LDA predicts that ZrGe2SSe5 (Cm) has a calculated band gap of 0.00 eV.

HSE06 predicts that rhombohedral In4Cu2Ag (R-3m) has a calculated band gap of 0.00 eV.

HSE06 gives tetragonal AlCrF6 (P4/mmm) (P4/mmm-type order, 67% pairs of dissimilar atoms) a calculated band gap of 4.50 eV.

PBEsol predicts that tetragonal GaKTe2 (I-42d) has a calculated band gap of 1.34 eV.

r2SCAN+D3(BJ) predicts that CuSnZn2O4 (Imm2) (at 8 GPa) has a calculated band gap of 0.00 eV.

HSE06+D3(BJ) predicts that monoclinic CH3Cl (P2_1/c) has a calculated band gap of 7.02 eV.

HSE06+D3(BJ) predicts that rhombohedral Bi2Sr3Se6 (R-3m) (under uniaxial strain of +2.4% in the [1-100] direction) has a calculated band gap of 1.18 eV.

HSE06 gives tetragonal CuNa5O2Te (P4/mmm) (+1.2% shear, axes [100] and [001]) a calculated band gap of 2.71 eV.

HSEsol gives tetragonal NiCoCaGe2 (I-4m2) ((001)-plane biaxial strain: -3%, cell clamped out of plane) a calculated band gap of 0.00 eV.

r2SCAN predicts that monoclinic LuLa2Mg3N3O3 (C2/m) has a calculated band gap of 1.36 eV.

LDA (VWN) gives NiAs-type SnIr a calculated band gap of 0.00 eV.

AM05 predicts that orthorhombic Al4CuPt3 (Pmmm) has a calculated band gap of 0.00 eV.

r2SCAN predicts that InGa2Al3P6 (R3) has a calculated band gap of 1.86 eV.

HSE06 predicts that monoclinic V3Mg2O8 (C2/m) ((001)-plane biaxial strain: +3%, cell clamped out of plane) has a calculated band gap of 2.06 eV.

HSE12 predicts that tetragonal Al3B2Sb5 (I-4m2) has a calculated band gap of 0.93 eV.

HSE06 predicts that MoWCo4Ni2 (Cmmm) (+2.4% biaxial strain in the (010) plane, other dimensions held) has a calculated band gap of 0.00 eV.

AM05 gives tetragonal Ga2Ni4FeMn (P4/mmm) (under uniaxial strain of +3% in the [001] direction) a calculated band gap of 0.00 eV.

When unstrained PbS0.5Se0.5 (alloy, Fm-3m) is measured, the band gap is 0.33 eV (300 K). r2SCAN+rVV10 gives Pb2SeS (P4/mmm) (+4.5% shear strain between [001] and [110]) a calculated band gap of 0.30 eV.

PBEsol predicts that tetragonal SnMnNa2Se4 (I-4) (under uniaxial strain of -2.4% in the [001] direction) has a calculated band gap of 0.73 eV.

r2SCAN predicts that tetragonal AgAsF4 (P4/mmm) has a calculated band gap of 1.74 eV.

optB86b-vdW gives C6H5IN2 (P-1) a calculated band gap of 1.17 eV.

GAM gives Cs2Na2ZrSe4 (C222) a calculated band gap of 2.25 eV.

r2SCAN gives trigonal Zr3HfP4 (P-3m1) (P-3m1-type order, 20% pairs of dissimilar atoms) a calculated band gap of 0.00 eV.

PBEsol predicts that rhombohedral In4CsI5 (R-3m) has a calculated band gap of 1.16 eV.